Simulation summary

GaAg9S6 (P213, no. 198) by r2SCAN+rVV10 → crystallographic density Dx 6.48 g/cc, formation energy with respect to competing phases -5 meV per atom, cohesive energy Ec 3.37 eV/atom
GaRb3As2 (Ibam, no. 72) by DFT (r2SCAN) → net spin moment 0.00 μB/atom
Sn2KCl5 (I4/mcm, no. 140) by r2SCAN+rVV10 → crystallographic density Dx 3.50 g/cc, formation energy with respect to competing phases -15 meV per atom, cohesive energy Ec 3.32 eV/atom
PtAcSb (1 1 0) (F-43m, no. 216) by DFT (r2SCAN) (remark: perhaps lowered by a distortion) → surface energy σ 0.71 J/m²
CuBaGe (Pnma, no. 62) by DFT (r2SCAN) → heat of formation -0.46 eV/atom
PtBa (Pm-3m, no. 221) by r2SCAN+rVV10 → crystallographic density Dx 10.09 g/cc, formation energy with respect to competing phases 94 meV per atom, cohesive energy Ec 4.93 eV/atom, electronic density of states at the Fermi level N(EF) 0.01 per eV per atom
TlPt2Sb (P-6m2, no. 187) by r2SCAN+rVV10 → V/N 20.7 Å^3/atom
GaAs:C ([C] = 10^15.4 cm⁻³, growth temperature 480 °C, anion share 0.8) by VASP (PBEsol) → log₁₀ of the valence-band hole concentration in cm⁻³ 16.42, dopant supersaturation 1.12 eV
CH3|Ge1Si3|CH3 at −2.6% strain with 5×10¹² electrons per cm² by VASP (PBE, rigid bands) → ΔEg (Stark) 119 meV
YNa3IBr5 (Fdd2, no. 43), temperature: 1200 by PET-MAD, by classical dynamics at 300 K → coefficient of linear thermal expansion (CLTE) at room temperature from MD simulations using a universal machine-learning potential 48.5 ppm/K
Ca3Sb2 (Pnma), interstitial H by the study of a defect (r2SCAN+rVV10, against HSE06's band edges, with one trapped carrier's self-interaction removed) → ΔEf of the defect at midgap under optimal growth conditions for its formation 0.16 eV
FeOBr (Pmmn, no. 59) by r2SCAN+rVV10 → net spin moment 0.00 μB/atom
Sn3Sc4O12 (P-1, no. 2) by DFT (r2SCAN) → V/N 11.6 Å^3/atom
Ag3K3As2 (0001) (R-3m, no. 166) by HSE06, with the vacuum from r2SCAN+rVV10 → ionisation energy (IE) of the most stable crystal face calculated with HSE06 2.87 eV, HSE06 electron affinity 1.23 eV
Pd2HfMg2 (0 0 1) (I4/mmm, no. 139) by PET-MAD, on a structure that it relaxed and DFT didn't → E_ads(H) (MLIP relaxation and energy) -0.09 eV, ΔE_ads of CO (ML potential for both geometry optimisation and energy) -0.87 eV, MLP-predicted Ead of H minus that of CO on the MLP-relaxed structure 0.78 eV
NiSmSb2 (P4/nmm, no. 129) by DFT (r2SCAN) (remark: 4f moments left out) → net spin moment 0.00 μB/atom
cubic LaH3 by r2SCAN+rVV10 → net spin moment 0.00 μB/atom
AlScCO (P63mc, no. 186) by r2SCAN+rVV10 → formation energy with respect to competing phases -37 meV per atom
ThNH (1 1 0) (F-43m, no. 216) by r2SCAN+rVV10 → IP 3.68 eV
AcKSbH (P4/nmm, no. 129) by r2SCAN+rVV10 → net spin moment 0.00 μB/atom
Sn4Cu4Y3 (Immm, no. 71) by DFT (r2SCAN) → heat of formation -0.57 eV/atom
BiCa2TlO6 (R3, no. 146) by DFT (r2SCAN) → heat of formation -1.90 eV/atom
TlAsSe2 (P1), interstitial H by the study of a defect in HSE06 (on r2SCAN's structures) → donor ionisation energy EC − ED calculated with HSE06 0.94 eV, HSE06 defect acceptor level above the VBM 0.92 eV, deepest defect energy level above the VBM or below the CBM, whichever is closer (DFT-HSE06) 0.92 eV
hexagonal InNi2 (P63/mmc, no. 194), compare: mixture by DFT-LDA → volume in the local-density approximation 12.98 Å^3/atom, energy of formation ΔEf (DFT-LDA) -0.063 eV/atom [lab value: volume = 13.56 Å³/atom (diffraction)]